{"formula": "SnGeO4", "sg": "I41md", "case": "-1.5% biaxial strain in the (001) plane", "xc": "rigid-ion Morse (force field)", "cell volume per atom [A^3/atom]": 10.5}
{"formula": "CaPbTi2O6", "sg": "I-42m", "xc": "MACE-MPA-0 (machine-learned potential)", "lowest ω_opt(Γ) (< 0 if imaginary) [1/cm]": -132.8}
{"formula": "InAlSb2", "sg": "P3m1", "xc": "DFT-PBE", "cell volume per atom [A^3/atom]": 33.2}
{"formula": "In2Ga3AlP6", "sg": "Cm", "case": "+3% uniaxial strain along [010]", "xc": "PET-OMAD-S (machine-learned potential)", "E_strained − E_unstrained [meV atom⁻¹]": 5.935, "stress along the uniaxial loading direction (positive for tension) [GPa]": 2.856}
{"formula": "GeSi5N8", "sg": "Pm", "xc": "DFT-PBEsol", "electron band mass [mₑ]": 0.47}
{"formula": "alpha-aluminum arsenate", "case": "+1.5% biaxial strain in the (0001) plane", "measured": "unstrained AlAsO4 (P3121): volume = 13.61 Å³/atom (173 K, diffraction)", "xc": "DFT-PBEsol", "cell volume per atom [A^3/atom]": 14.2}
{"formula": "Ni8CN", "sg": "P4/mmm", "case": "spins ferromagnetic", "xc": "DFT-PBE", "cell volume per atom [A^3/atom]": 10.4}
{"formula": "rhodium(III) oxide (Rh2O3)", "sg": "R-3c", "case": "-0.75% biaxial strain in the (10-10) plane", "xc": "DFT-PBE", "reciprocal of the direction-averaged inverse hole effective mass [mₑ]": 2.164, "E_strained − E_unstrained [meV atom⁻¹]": 1.274, "⟨σ∥⟩ (tension positive) [GPa]": -2.356}
{"formula": "SZO (SrZrO3)", "sg": "Pnma", "case": "-1% uniaxial strain along [010]", "xc": "DFT-r2SCAN", "electron band mass [mₑ]": 0.69}
{"formula": "Cd4S2SeTe", "sg": "P3m1", "xc": "DFT-PBE", "remark": "doubtful: it includes the strain energy of another functional's geometry", "enthalpy of formation [eV atom⁻¹]": -0.54}
{"formula": "rock-salt rubidium chloride", "sg": "Fm-3m", "case": "at 0.5 GPa", "measured": "RbCl (Fm-3m) at ambient pressure: volume = 35.60 Å³/atom (diffraction)", "xc": "DFT-r2SCAN", "cell volume per atom [A^3/atom]": 35.1}
{"formula": "GeSiN2O", "sg": "Cm", "case": "-1.2% biaxial strain in the (001) plane", "xc": "SCAN", "cell volume per atom [A^3/atom]": 12.7}
{"formula": "Si5GeSb8", "sg": "Cc", "xc": "DFT-PBE", "calculated Eg [eV]": 0.00}
{"formula": "SnSi5", "sg": "P3m1", "case": "+2.4% biaxial strain in the (0001) plane", "xc": "TPSS", "cell volume per atom [A^3/atom]": 23.4}
{"formula": "La5YO9", "sg": "P3m1", "case": "+2.4% biaxial strain in the (0001) plane, other dimensions held", "xc": "DFT-PBE", "⟨dNN⟩ [Å]": 2.440, "shortest bond length from La to its first coordination sphere [Å]": 2.384, "longest La–neighbour distance in the first coordination sphere [Å]": 2.743}
{"formula": "tetragonal PTO", "sg": "P4mm", "case": "-1% biaxial strain in the (001) plane", "xc": "GW (G0W0@LDA)", "calculated Eg [eV]": 3.55}